According to r²SCAN+SOC, IrPt3 in P4/mmm, #123 has a calculated Eg of 0.0 eV.
At the BLYP level, Mg3AlGaS6 in R3m shows a calculated Eg of 0.3 eV.
According to DFT-LDA, Ti2Zr3WC3 in P3m1, #156 has a calculated Eg of 0.0 eV.
According to r2SCAN meta-GGA, ordered Hf0.25Ti0.75Se2 in P1, #1 has a calculated Eg of 0.2 eV.
At the RS-DDH level, PoGa2S4 in I4/m (+2.4% biaxial strain in the (001) plane) shows a calculated Eg of 2.7 eV.
According to RS-DDH, vacancy-ordered double perovskite Rb2SnCl6 in Fm-3m (+1% uniaxial strain along [001]) has a calculated Eg of 5.5 eV. When unstrained Rb2SnCl6 (Fm-3m) is measured, the optical gap is 4.42 eV (powder, diffuse reflectance).
According to MS2, ordered AgBSe0.5Te1.5 in C2, #5 has a calculated Eg of 1.3 eV.
At the HSE06 hybrid DFT level, Pt2PdSi in Fmmm, #69 (in the Pt2PdAl lattice) shows a calculated Eg of 0.0 eV.
According to DFT (PBEsol), scandium vanadate (ScVO4) in P2/c, #13 (-2.4% uniaxial deformation along [010]) has a calculated Eg of 1.8 eV. In experiments on unstrained ScVO4 (I41/amd), the optical gap is 3.49 eV (77 K, lowest band of the luminescence excitation spectrum).
According to HSE12, Ag3Cd2BiO6 in C2/m, #12 (biaxially strained by -3% in the (010) plane) (remark: doubtful) has a calculated Eg of 1.3 eV.
At the HSE06 hybrid DFT level, LaPt2Mg2 in P4/mmm, #123 shows a calculated Eg of 0.0 eV.
At the GAM level, SrRhAs in P6_3/mmc, #194 shows a calculated Eg of 0.0 eV.
At the DD-r²SCANH level, ThSe2Cl2 in C2/m, #12 (biaxially strained by -1.5% in the (001) plane) shows a calculated Eg of 2.6 eV.
According to HSE06 hybrid DFT, zincblende indium antimonide in F-43m, #216 has a calculated Eg of 0.2 eV. Experiment gives it a band gap of 0.17 eV (298 K, direct).
According to HSE03, Co8Sn in I4/mmm, #139 has a calculated Eg of 0.0 eV.
At the DFT (PBEsol) level, tetragonal YNbO4 in I41/a (+0.8% biaxial strain in the (001) plane) shows a calculated Eg of 3.8 eV. Measurements on YNbO4 (C2/c) find an optical gap of 4.4 eV (at an unstated temperature, from Tauc plots of transmittance, on a single crystal).